{"formula": "Ti3Ru2Cu", "sg": "P4/mmm", "xc": "r2SCAN", "lattice constant a [Å]": 3.064, "lattice constant c [Å]": 9.186, "density [g/cm³]": 7.882, "mean distance to the nearest neighbour [Å]": 2.646}
{"formula": "MgTl2SiSe4", "sg": "I-42m", "case": "+1% biaxial strain in the (001) plane", "xc": "HSE06", "lattice constant a [Å]": 8.231, "lattice constant c [Å]": 6.543, "density [g/cm³]": 5.821, "mean distance to the nearest neighbour [Å]": 2.577, "shortest distance from Se to its first shell of neighbours [Å]": 2.293, "longest distance from Se to its first shell of neighbours [Å]": 2.293}
{"formula": "half-Heusler YPtSb", "case": "under uniaxial strain of -0.75% in the [111] direction", "xc": "r2SCAN", "lattice constant a [Å]": 6.578, "density [g/cm³]": 9.470, "mean distance to the nearest neighbour [Å]": 2.833, "shortest distance from Y to its first shell of neighbours [Å]": 2.840, "longest distance from Y to its first shell of neighbours [Å]": 2.851, "mean transverse strain [%]": 0.217, "expt.": "unstrained YPtSb (F-43m): a = 6.532 Å (powder)"}
{"formula": "calcium gold phosphide CaAuP", "sg": "Amm2, orthorhombic", "xc": "r2SCAN", "lattice constant a [Å]": 4.102, "lattice constant b [Å]": 4.212, "lattice constant c [Å]": 7.294, "density [g/cm³]": 7.062, "mean distance to the nearest neighbour [Å]": 2.681, "mean distance from P to its 3 nearest neighbours [Å]": 2.432}
{"formula": "lead zinc telluride PbZn₃Te₄", "sg": "P-43m, cubic", "xc": "r2SCAN", "lattice constant a [Å]": 6.417, "density [g/cm³]": 5.742, "mean distance to the nearest neighbour [Å]": 2.744}
{"formula": "Ga5As3Sb2", "sg": "Imm2", "xc": "r2SCAN", "lattice constant a [Å]": 4.146, "lattice constant b [Å]": 20.73, "lattice constant c [Å]": 5.832, "density [g/cm³]": 5.412, "mean distance to the nearest neighbour [Å]": 2.489}
{"formula": "Sb2S3", "sg": "P21/c", "case": "+0.8% biaxial strain in the (010) plane", "xc": "r2SCAN+D3(BJ)", "lattice constant a [Å]": 4.286, "lattice constant b [Å]": 9.776, "lattice constant c [Å]": 13.26, "density [g/cm³]": 4.278, "mean distance to the nearest neighbour [Å]": 2.466, "shortest distance from Sb to its first shell of neighbours [Å]": 2.436, "expt.": "unstrained Sb2S3 (black, Pnma): density 4.6 g/cm³ (298 K)"}
{"formula": "Mg₂Cd₂STe₃", "sg": "Cm, monoclinic", "xc": "r2SCAN", "lattice constant a [Å]": 14.86, "lattice constant b [Å]": 4.467, "lattice constant c [Å]": 7.734, "density [g/cm³]": 4.528, "mean distance to the nearest neighbour [Å]": 2.661, "β of the conventional cell [°]": 100.4}
{"formula": "sodium tin fluoride Na₂SnF₆", "sg": "P-31m, trigonal", "xc": "r2SCAN", "lattice constant a [Å]": 5.431, "lattice constant c [Å]": 4.739, "density [g/cm³]": 3.822, "mean distance to the nearest neighbour [Å]": 2.045, "expt.": "Na2SnF6 (tetragonal): density 3.64 g/cm³"}
{"formula": "francium silver copper selenide FrAgCu₂Se₂", "sg": "C2/m, monoclinic", "xc": "r2SCAN", "lattice constant a [Å]": 9.930, "lattice constant b [Å]": 5.346, "lattice constant c [Å]": 7.277, "density [g/cm³]": 5.297, "mean distance to the nearest neighbour [Å]": 2.562, "β of the conventional cell [°]": 91.46}
{"formula": "half-Heusler ScAuSn", "xc": "r2SCAN", "lattice constant a [Å]": 6.470, "density [g/cm³]": 8.843, "mean distance to the nearest neighbour [Å]": 2.802, "shortest distance from Au to its first shell of neighbours [Å]": 2.802, "longest distance from Au to its first shell of neighbours [Å]": 2.802, "expt.": "a = 6.422 Å (MgAgAs type, X-ray powder diffraction)"}
{"formula": "cesium mercury zirconium sulfide Cs₂Hg₃Zr₂S₈", "sg": "P-1, triclinic", "xc": "r2SCAN", "lattice constant a [Å]": 6.786, "lattice constant b [Å]": 8.109, "lattice constant c [Å]": 9.198, "density [g/cm³]": 4.772, "mean distance to the nearest neighbour [Å]": 2.571}
{"formula": "scandium indium nitride Sc₅In₃N₈", "sg": "Pmmm, orthorhombic", "xc": "HSE06", "lattice constant a [Å]": 3.216, "lattice constant b [Å]": 6.415, "lattice constant c [Å]": 9.134, "density [g/cm³]": 6.003, "mean distance to the nearest neighbour [Å]": 2.256}
{"formula": "magnesium cadmium telluride MgCd₅Te₆", "sg": "R3, rhombohedral", "xc": "r2SCAN", "lattice constant a [Å]": 8.004, "lattice constant c [Å]": 22.73, "density [g/cm³]": 5.341, "mean distance to the nearest neighbour [Å]": 2.823}
{"formula": "YTi2Ir2", "sg": "Fmmm", "xc": "r2SCAN", "lattice constant a [Å]": 5.981, "lattice constant b [Å]": 5.985, "lattice constant c [Å]": 10.72, "density [g/cm³]": 9.850, "mean distance to the nearest neighbour [Å]": 2.679, "mean distance from Ti to its 4 nearest neighbours [Å]": 2.536}
{"formula": "4H-SiC", "sg": "P63mc", "xc": "r2SCAN", "lattice constant a [Å]": 3.077, "lattice constant c [Å]": 10.07, "density [g/cm³]": 3.225, "mean distance to the nearest neighbour [Å]": 1.884, "expt.": "a = 3.073, c = 10.115 Å (4H), density 3.2 g/cm³ (4H)"}
{"formula": "cesium copper fluoride CsCu₂F₃", "sg": "Immm, orthorhombic", "xc": "r2SCAN", "remark": "doubtful: two programs disagree under PBEsol", "lattice constant a [Å]": 3.853, "lattice constant c [Å]": 11.39}
{"formula": "InAl₂NAs₂", "sg": "Imm2, orthorhombic", "case": "biaxially strained by -1.5% in the (100) plane", "xc": "HSE06", "lattice constant a [Å]": 3.911, "lattice constant b [Å]": 11.18, "lattice constant c [Å]": 5.282, "density [g/cm³]": 4.783, "mean distance to the nearest neighbour [Å]": 2.116, "shortest distance from N to its first shell of neighbours [Å]": 1.855}
{"formula": "magnesium indium tin arsenide MgIn₂SnAs₄", "sg": "I-42m, tetragonal", "case": "biaxially strained by +1% in the (001) plane", "xc": "HSE06", "lattice constant a [Å]": 6.162, "lattice constant c [Å]": 11.93, "density [g/cm³]": 4.929, "mean distance to the nearest neighbour [Å]": 2.631, "shortest distance from Mg to its first shell of neighbours [Å]": 2.632, "longest distance from Mg to its first shell of neighbours [Å]": 2.632}
{"formula": "layered LiCoO₂", "xc": "r2SCAN", "lattice constant a [Å]": 2.809, "lattice constant c [Å]": 13.95, "density [g/cm³]": 5.117, "mean distance to the nearest neighbour [Å]": 1.956, "mean distance from Li to its 6 nearest neighbours [Å]": 2.083, "expt.": "a = 2.813, c = 14.042 Å (powder, hydrothermal, 200 C, 150 nm platelets, XRD), density 5.1 g/cm³ (layered, theoretical density)"}
{"formula": "NaTaOCl4", "sg": "C2", "xc": "rVV10", "lattice constant a [Å]": 12.38, "lattice constant b [Å]": 3.881, "lattice constant c [Å]": 6.870, "density [g/cm³]": 3.806, "mean distance to the nearest neighbour [Å]": 2.353, "β of the conventional cell [°]": 107.0}
{"formula": "gallium aluminum nitride GaAl₂N₃", "sg": "P6₃mc, hexagonal", "case": "biaxially strained by +1% in the (0001) plane", "xc": "r2SCAN", "lattice constant a [Å]": 3.163, "lattice constant c [Å]": 15.10, "density [g/cm³]": 4.208, "mean distance to the nearest neighbour [Å]": 1.906, "shortest distance from Al to its first shell of neighbours [Å]": 1.896, "longest distance from Al to its first shell of neighbours [Å]": 1.913}
{"formula": "yttrium silver sulfide YAgS₂", "sg": "C2, monoclinic", "xc": "r2SCAN", "lattice constant a [Å]": 6.832, "lattice constant b [Å]": 4.067, "lattice constant c [Å]": 6.502, "density [g/cm³]": 4.881, "mean distance to the nearest neighbour [Å]": 2.649, "β of the conventional cell [°]": 100.7}
{"formula": "CoRuF6", "sg": "R-3", "case": "at 3 GPa", "xc": "r2SCAN", "lattice constant a [Å]": 4.846, "lattice constant c [Å]": 13.63, "density [g/cm³]": 4.922, "mean distance to the nearest neighbour [Å]": 1.937, "mean distance from the Ru site to its 6 nearest neighbours [Å]": 1.931}